Calculated properties

Formula & Space group & Case & Theory & Remark & top zone-centre optical mode [cm⁻¹] & lab value \\
\hline
Zr2Mg & I4/mmm, tetragonal & - & PET-OMAD-S (machine-learned potential) & without LO-TO splitting & 231 & - \\
β-Ga2O3 & C2/m, monoclinic & -3% biaxial strain in the (001) plane & GGA-PBEsol & without LO-TO splitting & 746 & unstrained Ga2O3 (β, C2/m): highest zone-centre phonon = 763 cm⁻¹ (298 K, Ag(10), highest Raman-active mode) \\
Ta2AlC MAX phase & - & +2.4% biaxial strain in the (10-10) plane & PET-OMAD-S (machine-learned potential) & without LO-TO splitting & 680 & - \\
GaSeF & R3m, rhombohedral & at 6 GPa & PET-OMAD-S+D3(BJ) (machine-learned potential) & without LO-TO splitting & 609 & - \\
Rh3Pt3Au2Zn4 & I4/mmm, tetragonal & - & r²SCAN & without LO-TO splitting & 240 & - \\
MgHg6Se5Te2 & R3m, rhombohedral & -0.8% biaxial strain in the (0001) plane & GGA-PBEsol & without LO-TO splitting & 303 & - \\
RuCuGa2 & P4/mmm, tetragonal & - & r²SCAN & without LO-TO splitting & 246 & - \\
HfZrTiS6 & Cm & +1.2% uniaxial strain along [010] & r2SCAN+D3(BJ) & without LO-TO splitting & 353 & - \\
Pt2B & P63/mmc, hexagonal & +2.25% shear strain between [0001] and [11-20] & HSE & without LO-TO splitting & 540 & - \\
GeSi3 & I-42d & -3% uniaxial strain along [100] & HSE & without LO-TO splitting & 518 & Si0.75Ge0.25 (diamond-type random alloy, Fd-3m): highest zone-centre phonon = 502 cm⁻¹ (film, 300 K, Raman scattering) \\
Ca3Al2Se6 & R3, rhombohedral & - & r²SCAN & without LO-TO splitting & 414 & - \\
Li2HgCl3I & P1, triclinic & - & r²SCAN & without LO-TO splitting & 367 & - \\
NiPd5GeSi2 & Amm2, orthorhombic & - & GGA-PBEsol & without LO-TO splitting & 380 & - \\
La2Zn3 & P-3m1, trigonal & - & vdW-DF-cx & without LO-TO splitting & 244 & - \\
rhombohedral GeTe & - & +2% uniaxial strain along [11-20] & GGA-PBEsol & without LO-TO splitting & 124 & unstrained GeTe (rhombohedral, R3m): highest zone-centre phonon = 122 cm⁻¹ (A1 mode, Raman) \\
SrInGaSnO6 & R3, rhombohedral & on the lattice of SrAlInSnO6 & r2SCAN+D3(BJ)-ATM & without LO-TO splitting & 708 & - \\